Calculated properties

BaCa2LaIn4 (space group R-3m) was studied in r2SCAN meta-GGA, where its calculated band gap equals 0.00 eV.
Within HSE06 hybrid DFT, V₂MnSbO₈ (space group Cmmm) is found to have a calculated band gap of 1.87 eV.
Within r2SCAN meta-GGA, Ni2CrSe4 (space group P-1) is found to have a calculated band gap of 0.00 eV.
Within r2SCAN+U, NiZrF6 (space group R-3) is found to have a calculated band gap of 5.43 eV.
Ca₂SrCs₃F₉ (space group P3̄m1) was studied in r2SCAN meta-GGA, where its calculated band gap equals 7.74 eV.
Within r2SCAN meta-GGA, Mo3Ni3C (space group Fd-3m) is found to have a calculated band gap of 0.00 eV.
TiLiKF₆ (space group P312) was studied in HSE06 hybrid DFT, where its calculated band gap equals 7.33 eV.
Within HSE06 hybrid DFT, Co₂K₂F₇ (space group Ama2) is found to have a calculated band gap of 1.94 eV.
Within HSE06 hybrid DFT, Cd2(AsO4)F (space group C2/c) is found to have a calculated band gap of 3.69 eV.
Al₂MnSe₃S (space group P1) was studied in HSE06 hybrid DFT, where its calculated band gap equals 3.49 eV.
Cs3YNp2Se6 (space group C2/m) was studied in HSE06 hybrid DFT, where its calculated band gap equals 1.56 eV.
Pt₄Ni₃Cr₂ (space group C2/m) was studied in r2SCAN meta-GGA, where its calculated band gap equals 0.00 eV.
Within HSE06 hybrid DFT, SnHg₂F₈ (space group C2/m) is found to have a calculated band gap of 3.37 eV.
Within r2SCAN+rVV10, Cs4RbI5 (space group I4/mmm) is found to have a calculated band gap of 4.41 eV.
Ti₂O₉P₂ (space group P1̄) was studied in HSE06 hybrid DFT, where its calculated band gap equals 4.80 eV.
Within HSE06 hybrid DFT, α-zirconium diiodide is found to have a calculated band gap of 0.65 eV. When ZrI2 (P21/m) is measured, the band gap is 0.1 eV (α (β-MoTe2 type), approximate, electrical).
Cr₂CeCsO₈ (space group C2/m) was studied in r2SCAN+U, where its calculated band gap equals 0.24 eV.
Within HSE06 hybrid DFT, Ba₄As₂Se (space group Fd3̄m) is found to have a calculated band gap of 1.65 eV.
Rh6Zn5Si (space group Immm) was studied in HSE06 hybrid DFT, where its calculated band gap equals 0.00 eV.
Within HSE06 hybrid DFT, C₄H₁₂CoN₂O₆S₂ (space group P2₁/c) is found to have a calculated band gap of 4.86 eV.
Within HSE06 hybrid DFT, PaNa₂Sb₂Se₆ (space group C2/m) is found to have a calculated band gap of 1.62 eV.
V₃Ca₅O₁₃ (space group P6₃/m) was studied in HSE06 hybrid DFT, where its calculated band gap equals 3.42 eV.
Within HSE06 hybrid DFT, PaPdLiS₃ (space group Cmcm) is found to have a calculated band gap of 1.59 eV.
CuYOSe (space group P4/nmm) was studied in HSE06 hybrid DFT, where its calculated band gap equals 2.43 eV. In experiments on CuYOSe (P4/nmm), the optical gap is 2.58 eV (polycrystal, bulk sample).
Within r2SCAN meta-GGA, Ir₄Ca₂GeAs₃ (space group P4̄m2) is found to have a calculated band gap of 0.00 eV.
Rb₃InI₆O₁₈ (space group P1̄) was studied in HSE06 hybrid DFT, where its calculated band gap equals 4.21 eV.
ordered In₀.₅Al₀.₅As (space group R3m) was studied in HSE06 hybrid DFT, where its calculated band gap equals 1.39 eV.
GaCs₃O₃ (space group C2/m) was studied in r2SCAN meta-GGA, where its calculated band gap equals 3.45 eV.
Ni₂LaGeAs (space group P4/nmm) was studied in HSE06 hybrid DFT, where its calculated band gap equals 0.00 eV.
C₁₆H₁₄F₃NO₃ (space group P1̄) was studied in HSE06 hybrid DFT, where its calculated band gap equals 4.39 eV.
Within HSE06 hybrid DFT, Ga₂Te₅ (digallium pentatelluride) (space group C2/m) is found to have a calculated band gap of 0.81 eV. In experiments on Ga2Te5 (I4/m), the smallest direct gap is 1.36 eV (film, optical absorption corrected for scattering).
Within HSE06 hybrid DFT, BeNa₂Si₂O₆ (space group Fdd2) is found to have a calculated band gap of 6.73 eV.